Simulation summary

r2SCAN predicts that BiNbO4 (bismuth niobate) in No. 36 (+1% strain applied along the [010] axis) has a theoretical band gap of 2.71 eV. In experiments on BiNbO4 (Pnna), the optical gap is 3.08 eV (at an unstated temperature, by diffuse reflectance, on a polycrystal).

r2SCAN predicts that Ag2AuSb4 in C2/m has a theoretical band gap of 0.00 eV.

HSE06 gives Mo2Co5Ir in Amm2 a theoretical band gap of 0.00 eV.

r2SCAN predicts that Ti3CrCN in No. 38 (in the Ti3MoCN lattice) has a theoretical band gap of 0.00 eV.

LDA (VWN) gives CrRh2S4 in No. 227 a theoretical band gap of 0.00 eV.

LAK predicts that rutile tantalum dioxide in No. 136 (+2.25% strain applied along the [100] axis) has a theoretical band gap of 0.00 eV. In experiments on TaO2 (P42/mnm), the band gap is 0.3 eV (film, spectroscopic ellipsometry).

r²SCAN+SOC predicts that body-centered cubic rhodium metal has a theoretical band gap of 0.00 eV. In the lab, Rh (phase not stated) shows a band gap of 0 eV (a metal, no gap).

HSE06 predicts that SrCdYTaO6 in No. 216 has a theoretical band gap of 3.62 eV.

r²SCAN+rVV10 predicts that Hf5PbSe8 in No. 12 has a theoretical band gap of 0.00 eV.

HLE17 predicts that AgZnGaS3 in Cm (+1% biaxial strain in the (001) plane) has a theoretical band gap of 1.59 eV.

HSE06+SOC predicts that Li2PbMnCl6 in No. 2 (parallel spins) has a theoretical band gap of 3.74 eV.

HSE06 predicts that Sn3GeS4 in P2/c (on the lattice of Sn3GeSe4) has a theoretical band gap of 0.39 eV. In the lab, Ge0.25Sn0.75S (Pnma) shows a band gap of 1.27 eV (nanostructure, diffuse reflectance).